Crystal; Space group; Method; Mean atomic volume [Å³ per atom]; measured
monoclinic Sn3Se3S; P21/m; r2SCAN+rVV10; 26.1; -
orthorhombic Ni3Ge; Pmmn; PBEsol; 11.0; -
tetragonal VCo2Ge; I4/mmm; HSE12s; 12.3; -
V3Cr3Ge2; R32; PBEsol; 12.2; -
rhombohedral CsKO8Br2; R-3m; r2SCAN; 18.4; -
monoclinic Ti3Mo2C5; C2/m; HSE06; 9.9; -
orthorhombic Cs3RbF8; Immm; HSE06; 21.3; -
Ti2RhPtCuAgAl2; I-4; HSE06; 14.7; -
TiNb2Zn6; P6/mmm; r2SCAN; 15.1; -
H4NCl; P-43m; vdW-DF3-opt2; 9.2; -
BeHg2ZnSeTe3; Pm; PBEsol; 27.9; -
rhombohedral Nb2CSe2; R-3m; rev-vdW-DF2; 17.6; -
tetragonal Ta4Pt5Zn; P4/mmm; PET-OMat-S (machine-learned potential); 16.1; -
monoclinic Ti8Co3Ni; C2/m; EAM (force field); 15.4; -
Ta2NbMoCo2; Fmm2; PBEsol; 14.7; -
AlB2-type VB2; -; r2SCAN; 7.8; volume = 7.93 Å³/atom (295 K, diffraction)